Simulation summary

Q: What does PBEsol give for InPd5 (space group Cmmm) (remark: without LO-TO splitting)?
A: The highest zone-center phonon is 212 cm⁻¹.

Q: What does r2SCAN give for NbCr3 (space group Immm) (remark: without LO-TO splitting)?
A: The highest zone-center phonon is 334 cm⁻¹.

Q: What does r2SCAN give for indium(II) oxide (space group I4/mmm) (remark: without LO-TO splitting)?
A: The highest zone-center phonon is 529 cm⁻¹.

Q: What does r2SCAN give for Ag2YSi2 (space group I4/mmm) (remark: without LO-TO splitting)?
A: The highest zone-center phonon is 487 cm⁻¹.

Task: estimate the PBEsol result for Nb6Cr (space group C2/m) (+1% uniaxial strain along [100]) (remark: without LO-TO splitting).
Answer: highest zone-center phonon 234 cm⁻¹

Task: estimate the HSE06+D3(BJ) result for 1T-zirconium(IV) telluride (space group P-3m1) (+4.5% uniaxial strain parallel to [1-100]) (remark: without LO-TO splitting).
Answer: highest zone-center phonon 233 cm⁻¹

Task: estimate the r2SCAN+rVV10 result for AlSiTe3 (space group P-31m) (remark: without LO-TO splitting).
Answer: highest zone-center phonon 508 cm⁻¹

Task: estimate the LDA result for bismuth sulfide bromide (space group P21/m) (under biaxial strain of +1.6% in the (100) plane) (remark: without LO-TO splitting).
Answer: highest zone-center phonon 260 cm⁻¹
In experiments on unstrained BiSBr (Pnma), the highest zone-centre phonon is 286.7 cm⁻¹ (Raman spectroscopy).

Q: What does SevenNet-0 (machine-learned potential) give for ordered NbNiSi0.25Ge0.75 (space group I4mm) (-0.75% uniaxial strain parallel to [110]) (remark: without LO-TO splitting)?
A: The highest zone-center phonon is 364 cm⁻¹.

Q: What does HSE12 give for NiRuY2 (space group P4/mmm) (remark: without LO-TO splitting)?
A: The highest zone-center phonon is 229 cm⁻¹.

Task: estimate the HSE06 result for NiCdC2O6 (space group R-3) (under biaxial strain of -1% in the (0001) plane) (remark: without LO-TO splitting).
Answer: highest zone-center phonon 1469 cm⁻¹

Task: estimate the MACE-MPA-0 (machine-learned potential) result for Li3N (space group Pm-3m) (remark: without LO-TO splitting).
Answer: highest zone-center phonon 663 cm⁻¹